First-principles data

When the CuPt-ordered Ga2PAs(11-20) surface (R3m) (thickness t = 5.9 Å) is calculated with HSEsol, the calculated band gap is 0.80 eV. In experiments on bulk Ga2PAs (alloy, F-43m), the band gap is 2.0 eV (300 K). We ran HSE06@PBE on the (11-20) surface plane of greenockite (CdS) (thickness t = 4.1 Å) and found that its calculated band gap is 3.28 eV. Experimentally, bulk CdS (hexagonal, P63mc) has a band gap of 2.42 eV. We ran LDA on LaY3Se4 (Pm-3m) and found that its calculated band gap is 0.00 eV. We ran HSE06@PBE on the wurtzite CdTe(10-10) surface (P63mc) (thickness t = 4.0 Å) and found that its calculated band gap is 2.36 eV. In the lab, CdTe (P63mc) shows a band gap of 1.47 eV (film, UV-Vis absorption). When a sheet of Sb3GaSeS3Te2 (Cm) (1 layer) is calculated with HSE06@PBE, the calculated band gap is 0.96 eV. We ran HSE06 on NiGaS2Br2 (Pmm2) and found that its calculated band gap is 0.00 eV. When Sr6N2BiSb (Fm-3m) is calculated with r2SCAN0, the calculated band gap is 1.91 eV. We ran LDA on the monoclinic In2Ge2O7(110) surface (thickness t = 10.5 Å) and found that its calculated band gap is 1.44 eV. Experimentally, bulk In2Ge2O7 (C2/m) has a band gap of 4.43 eV. We ran HSE06@PBE on the BaLa2ZrO6(001) surface (P21/c) (thickness t = 6.0 Å) and found that its calculated band gap is 4.25 eV. We ran PBE0@PBE on InAl3O6 (Cm) and found that its calculated band gap is 5.71 eV. When the Ge4Si(100) surface (C2/m) (11.5-Å-thick slab passivated with hydrogen) is calculated with HSE06@PBE, the calculated band gap is 1.60 eV. In the lab, bulk Ge0.8Si0.2 (alloy, Fd-3m) shows a band gap of 0.86 eV (single crystal). When the famatinite-type Cu3SbSe4(100) surface (thickness t = 11.3 Å) is calculated with r2SCAN, the calculated band gap is 0.00 eV. In experiments on bulk Cu3SbSe4 (I-42m), the band gap is 0.3 eV (polycrystal, Goldsmid-Sharp thermal gap from the measured Seebeck maximum). We ran HSE06@PBE on a nanosheet of alpha-PtO2 (P-3m1) (2L) and found that its calculated band gap is 3.05 eV. When PtO2 (P-3m1) is measured, the band gap is 1.8 eV (nanostructure, quoted from Jin et al.). When CaCN2 (R-3m) is calculated with HSE06@PBE, the calculated band gap is 4.75 eV. When the BiAs(100) surface (C2/m) (thickness t = 14.4 Å) is calculated with PBE, the calculated band gap is 0.00 eV. We ran PBEsol on In2ScGa3N6 (Cm) and found that its calculated band gap is 1.14 eV. When the TaMoN(100) surface (P4/nmm) (thickness t = 6.2 Å) is calculated with PBE, the calculated band gap is 0.00 eV. We ran optB88-vdW on the (100) surface of Mg2Cd2HgTeSe4 (C2) (19.4 Å film) (remark: doubtful: the cells may differ in a second way, such as a distortion that only some of them made, so their differences needn't come from the stated change) and found that its calculated band gap is 0.81 eV. When a nanosheet of ZnSiCS (R3m) (3L) is calculated with r2SCAN+D3(BJ), the calculated band gap is 0.00 eV. When the In2SeS(100) surface (Pmn21) (thickness t = 6.1 Å) is calculated with HSE06@PBE, the calculated band gap is 1.37 eV. When a nanosheet of PdPtCl4 is calculated with HSE06, the calculated band gap is 2.76 eV. When Ga3AlO6 (R3) is calculated with GW (G0W0 from PBE), the calculated band gap is 5.75 eV. When Al0.5Ga1.5O3 (alloy, monoclinic beta, C2/m) is measured, the band gap is 5.15 eV (film, XPS energy loss onset). We ran LDA on the Sc2Ni2SnTe(11-20) surface (R3m) (thickness t = 4.3 Å) and found that its calculated band gap is 0.25 eV. We ran PBEsol on the (110) surface of AlSb (F-43m) (17.4 Å film) and found that its calculated band gap is 0.57 eV. In experiments on bulk AlSb (F-43m), the band gap is 1.6 eV (300 K). We ran HSEsol on InScO3 (R32) and found that its calculated band gap is 4.39 eV. We ran RPBE on the trigonal BaSi2(11-20) surface (P-3m1) (thickness t = 12.2 Å) and found that its calculated band gap is 0.00 eV. Experimentally, bulk BaSi2 (Pnma) has a band gap of 1.24 eV (diffuse reflectance). When the InGaS3(010) surface (Cm) (thickness t = 7.7 Å) is calculated with HSE06@PBE, the calculated band gap is 2.94 eV. As measured, bulk InGaS3 (P61) has a band gap of 2.73 eV (imaging spectroscopic ellipsometry). We ran rev-vdW-DF2 on the Si3CGe2(100) surface (I-4m2) (thickness t = 5.4 Å) and found that its calculated band gap is 0.00 eV. When LiBC5 (Amm2) is calculated with PBEsol+D3(BJ), the calculated band gap is 0.00 eV. When the Cd(001) surface (I4/mmm) (thickness t = 13.1 Å) is calculated with r2SCAN+rVV10, the calculated band gap is 0.00 eV. When bulk Cd (phase not stated) is measured, the band gap is 0 eV (metallic, no gap). We ran LDA on the GaAlSb2(11-20) surface (R3m) (thickness t = 4.4 Å) and found that its calculated band gap is 1.11 eV. When Cd3S2Se (P3m1) is calculated with HSE06, the calculated band gap is 1.66 eV.